Task: estimate the PBEsol+D3(BJ) result for Mg8PSe7 (space group Imma) (middle pair).
Answer: calculated maximum gap around the Fermi energy 1.706 eV and calculated ε(lowest unoccupied) − ε(highest occupied) 0.364 eV

Q: What does SCAN+rVV10 give for Al2Cu3Au2 (space group C2/m)?
A: The average DOS within approximately ±0.2 eV of the Fermi level is 0.260 states/eV per atom.

Task: estimate the HSE06 result for Bi at the Sn position in SnPbMgSe3 (space group P3m1) (1 in 4).
Answer: calculated maximum gap around the Fermi energy 0.316 eV and calculated ε(lowest unoccupied) − ε(highest occupied) 0.000 eV

Task: estimate the BEEF-vdW result for a (110)-oriented surface of ZnZr4Hf (space group P4/mmm) (8.9 Å film) (remark: doubtful: it includes the strain energy of another functional's geometry).
Answer: specific surface energy 1.62 J m-2

Task: estimate the vdW-DF2 result for Bi2RuCaO8 (space group P2/m).
Answer: average DOS within approximately ±0.4 eV of the Fermi level 0.462 states/eV per atom

Task: estimate the SOGGA result for ZnHgCdMgS4 (space group I-4).
Answer: enthalpy of formation -0.71 eV/atom

Task: estimate the LDA result for La2PuB6C3 (space group R-3m) (remark: not the ground state; doubtful: it includes the strain energy of another functional's geometry).
Answer: alloy formation enthalpy from the R-3m parent compounds PuB2C and LaB2C 70.89 meV/atom

Q: What does r2SCAN+rVV10 give for InS (space group Pnnm) (remark: doubtful: it relaxed to a cell whose proportions differ from the given one's by over 8%)?
A: The calculated maximum gap around the Fermi energy is 1.404 eV and the calculated ε(lowest unoccupied) − ε(highest occupied) is 1.404 eV.
As measured, it has a band gap of 2.11 eV (orthorhombic, single crystal, 10 K, optical absorption).